| Formula | Space group | System | Theory | Remark | Result | expt. |
|---|---|---|---|---|---|---|
| Ga4P3Sb | P3m1 | - | r2SCAN | - | mean atomic volume 22.3 Å³/atom | - |
| tetragonal InGeGaTe₃ | I4mm, tetragonal | biaxially strained by +2% in the (100) plane | PET-OMat-S (machine-learned potential) | without LO-TO splitting | highest Γ-point phonon frequency 149 cm⁻¹ | - |
| tetragonal C₃Si₂ | I4₁/amd, tetragonal | - | HISS | - | theoretical E_g 0.00 eV | - |
| tetragonal CuScSe₂ (copper scandium selenide) | I4̄2d, tetragonal | - | r2SCAN | - | mean atomic volume 24.2 Å³/atom | - |
| monoclinic ordered Mg₀.₂₅Hg₀.₂₅Zn₀.₅Te₀.₅Se₀.₅ | C2, monoclinic | - | PBEsol | - | B_0 49 GPa | - |
| rhombohedral TiP (titanium phosphide) | R3m, rhombohedral | - | r2SCAN | - | electronic density of states near the Fermi level (within about 0.2 eV) 0.350 states/eV per atom; avg. Fermi velocity v_F 2.737 10⁵ m/s; direction-averaged ω_p 2.044 eV; intraband plasma energy for polarisation parallel to the basal plane 2.274 eV; orientation-averaged ρλ product 34.15 10⁻¹⁶ Ω m²; ρλ figure of merit for basal-plane transport 28.13 10⁻¹⁶ Ω m² | - |
| monoclinic CuTi₂Sb₂P | Cm, monoclinic | - | PET-OMAD-S (machine-learned potential) | doubtful: it relaxed to a cell whose proportions differ from the given one's by over 8% | transverse elastic wave velocity in the polycrystal 2.485 km s⁻¹; θ_D from elastic constants 317.0 K | - |
| tetragonal HfGe₂N₄ | I4̄2d, tetragonal | - | PBEsol | doubtful: the cell and its end members may not have kept one structure | excess enthalpy over a mechanical mixture of I4̄3d Hf₃N₄ and I4̄3d Ge₃N₄ 95.18 meV atom⁻¹ | - |
| rock-salt ScS | Fm-3m | +3.6% uniaxial strain along [110] | HSEsol | - | theoretical E_g 0.00 eV | unstrained ScS (Fm-3m): band gap 0 eV (a metal, no gap) |
| rhombohedral K₃RbBeAs₂ (potassium rubidium beryllium arsenide) | R3m, rhombohedral | in the unit cell of K₃RbBeP₂ | PBEsol | - | lowest zone-center optical phonon frequency (negative if imaginary) 37.90 cm⁻¹ | - |
| trigonal ordered GaP₀.₅Sb₀.₅ | P3m1, trigonal | - | PET-OMat-S (machine-learned potential) | - | mean atomic volume 25.4 Å³/atom | - |
| tetragonal ordered TiPdAuIn₀.₅Al₀.₅ | P4̄m2, tetragonal | - | PET-OMat-S (machine-learned potential) | - | single-crystal elastic constant C44 62.35 GPa; isotropic Poisson ratio (VRH) 0.391; longitudinal sound speed in the polycrystalline material 4.101 km s⁻¹; transverse elastic wave velocity in the polycrystal 1.736 km s⁻¹; θ_D from elastic constants 228.0 K | - |
| trigonal Al₆As₅Sb | P3m1, trigonal | biaxially strained by -1.5% in the (0001) plane | PBEsol | - | lowest zone-center optical phonon frequency (negative if imaginary) 37.81 cm⁻¹; isotropic average of the lattice thermal conductivity tensor at 300 K 29.14 W/m·K; in-plane (⊥ c) lattice thermal conductivity at 300 K 33.69 W/m·K; direction-averaged lattice contribution to the thermal conductivity at 300 K with every element isotopically pure 29.29 W/m·K | - |
| FeCo2Pt | P4/mmm | - | SevenNet-l3i5 (machine-learned potential) | - | mean atomic volume 12.2 Å³/atom | - |
| monoclinic FrRbCuAgTe₂ | C2/m, monoclinic | - | PBEsol | - | m_h* (harmonic average over directions) 0.120 m₀; G_Hill 16.72 GPa; aggregate Young's modulus Y (VRH) 42.20 GPa; highest Γ-point phonon frequency of the simulation cell 168.8 cm⁻¹; excess enthalpy over a mechanical mixture of P3̄m1 FrRbAg₂Te₂ and P3̄m1 FrRbCu₂Te₂ 5.619 meV atom⁻¹; isotropic Poisson ratio (VRH) 0.262 | - |
| monoclinic Cu₂GeS₃ | Cc, monoclinic | biaxially strained by +1% in the (010) plane | PBEsol | - | energy relative to the unstrained structure 1.711 meV atom⁻¹; average in-plane stress (σ_xx + σ_yy)/2 (tensile > 0) 1.515 GPa | - |